{"formula": "AgAuTa6", "sg": "Pm-3", "xc": "DFT (r2SCAN)", "volume [Å3/atom]": 17.8}
{"formula": "Ca2BiI", "sg": "R-3m", "case": "P2/m order with 50% unlike pairs", "xc": "DFT (r2SCAN)", "volume [Å3/atom]": 36.0}
{"formula": "Cs3SbO4", "sg": "Imm2", "xc": "DFT (r2SCAN)", "volume [Å3/atom]": 26.5}
{"formula": "zinc silicon phosphide (ZnSiP2)", "sg": "Pna21", "case": "uniaxial strain ε = -1.5% along [100]", "xc": "DFT-PBEsol", "volume [Å3/atom]": 18.6}
{"formula": "Bi3O9RuTi2", "sg": "P-3m1", "xc": "DFT (r2SCAN)", "volume [Å3/atom]": 12.4}
{"formula": "C2H6Cl5SeTa", "sg": "Cmc21", "case": "+2% isotropic strain within the (001) plane", "xc": "PET-OMat-S+D3(BJ) (machine-learned potential)", "volume [Å3/atom]": 17.7}
{"formula": "ordered ReAl0.5Ga0.5Si", "sg": "P21/m", "xc": "DFT (r2SCAN)", "volume [Å3/atom]": 13.6}
{"formula": "MnNi4Pt3", "sg": "P4/mmm", "case": "-1% isotropic strain within the (001) plane", "xc": "DFT (LDA)", "remark": "not the ground state; doubtful", "volume [Å3/atom]": 11.9}
{"formula": "NaClF6", "sg": "R-3", "xc": "hybrid DFT (HSE06)", "volume [Å3/atom]": 13.3}
{"formula": "hafnium trisulfide (HfS3)", "sg": "P21/m", "xc": "DFT (LDA)", "volume [Å3/atom]": 18.8}
{"formula": "F6OsPb", "sg": "R-3", "xc": "hybrid DFT (HSE06)", "volume [Å3/atom]": 13.9}
{"formula": "Ba2LaO6Ru", "sg": "R-3", "xc": "hybrid DFT (HSE06)", "volume [Å3/atom]": 15.5, "experimental value": "Ba2LaO6Ru (P-1): volume = 15.59 Å³/atom (diffraction)"}
{"formula": "AgCu2Ga5", "sg": "Cm", "xc": "hybrid DFT (HSE06)", "volume [Å3/atom]": 16.0}
{"formula": "inverse Heusler Ti2FeGa", "sg": "F-43m", "xc": "PET-OMat-S (machine-learned potential)", "volume [Å3/atom]": 14.2}
{"formula": "Ag2HgS3SeSn", "sg": "Cm", "xc": "DFT (r2SCAN)", "volume [Å3/atom]": 25.5}
{"formula": "C40 titanium disilicide", "sg": "P6222", "case": "-1% isotropic strain within the (10-10) plane", "xc": "DFT (LDA)", "volume [Å3/atom]": 13.3, "experimental value": "unstrained TiSi2 (Fddd): volume = 14.14 Å³/atom (diffraction)"}
{"formula": "Sn2Te6Zr", "sg": "P-3m1", "xc": "rev-vdW-DF2", "volume [Å3/atom]": 31.3}
{"formula": "AuI6Na", "sg": "P-1", "xc": "PET-OMAD-S (machine-learned potential)", "volume [Å3/atom]": 41.1}
{"formula": "BrI3Na2Sn", "sg": "I4mm", "xc": "PET-OMAD-S (machine-learned potential)", "volume [Å3/atom]": 41.8}
{"formula": "Hf4In5Pt2", "sg": "P2/m", "case": "-0.75% isotropic strain within the (001) plane", "xc": "DFT (r2SCAN)", "volume [Å3/atom]": 20.8}
{"formula": "L21 NbNi2Sn", "xc": "DFT-PBEsol", "volume [Å3/atom]": 14.3, "experimental value": "volume = 14.58 Å³/atom (diffraction)"}
{"formula": "CuGaMg2Se4", "sg": "I-4", "case": "6 GPa", "xc": "DFT-PBEsol", "volume [Å3/atom]": 21.9}
{"formula": "ordered Ga0.5Al1.5NAs", "sg": "Cm", "case": "-1% isotropic strain within the (010) plane", "xc": "DFT (r2SCAN)", "volume [Å3/atom]": 15.5}
{"formula": "GeLaTe3", "sg": "P-31m", "xc": "MACE-MPA-0+D3(BJ) (machine-learned potential)", "volume [Å3/atom]": 34.1}
{"formula": "AlGa3P2As2", "sg": "Cm", "case": "at 3 GPa", "xc": "DFT-PBEsol", "volume [Å3/atom]": 20.7}
{"formula": "Y5Mo2Se12", "sg": "C2/m", "xc": "DFT (r2SCAN)", "volume [Å3/atom]": 26.1}
{"formula": "Hf4MoSi3", "sg": "I4/mcm", "case": "+0.8% isotropic strain within the (110) plane", "xc": "DFT-PBEsol", "volume [Å3/atom]": 17.2}
{"formula": "W2Rh2CoAl5", "sg": "P-1", "case": "C2/m order", "xc": "DFT-PBEsol", "volume [Å3/atom]": 13.7}
{"formula": "AuInNi2", "sg": "P4/mmm", "xc": "DFT-PBEsol", "volume [Å3/atom]": 14.2}
{"formula": "Na2TeCl4Br2", "sg": "I4/mmm", "xc": "OFR2", "volume [Å3/atom]": 27.9}
{"formula": "OTi3", "sg": "R32", "xc": "DFT-PBEsol", "volume [Å3/atom]": 13.2, "experimental value": "OTi3 (P-31c): volume = 13.72 Å³/atom (diffraction)"}
{"formula": "Co3MnPt2", "sg": "C2/m", "case": "uniaxial strain ε = -0.75% along [010]", "xc": "DFT-PBEsol", "volume [Å3/atom]": 12.4}